Simulation summary

## Mn11Pb8 (Pnma, No. 62)
r²SCAN results
bulk modulus K: 61 GPa

## Ge2TeSe (Pm, No. 6)
r²SCAN results
bulk modulus K: 32 GPa
measured: Ge2TeSe (alloy, R3m): bulk modulus 43 GPa (synchrotron powder XRD in a diamond anvil cell)

## Zr9O2N4 (C2/m)
GGA-PBEsol results
bulk modulus K: 192 GPa

## LaNi4As2 (P4_2/mnm, No. 136)
r²SCAN results
bulk modulus K: 142 GPa

## AgZnGaTe3 (I-42d, No. 122)
r2SCAN+rVV10 results
bulk modulus K: 50 GPa

## CdIn2GeN4 (Pmn2_1, No. 31)
r2SCAN+rVV10 results
bulk modulus K: 154 GPa

## Bi7AuGe8Te20 (Cm, No. 8)
r2SCAN+rVV10 results
bulk modulus K: 27 GPa

## RhGa15Bi8P8 (C2, No. 5)
r2SCAN+rVV10 results
bulk modulus K: 63 GPa

## Au2Al (Pnnm, No. 58)
r²SCAN results
bulk modulus K: 143 GPa

## ScMgNi (P-62m, No. 189)
r²SCAN results
bulk modulus K: 83 GPa

## AuHf8Ti15O48 (Cm, No. 8)
r²SCAN results
bulk modulus K: 170 GPa

## LaAuTe2 (Pbcm, No. 57)
r²SCAN results
bulk modulus K: 43 GPa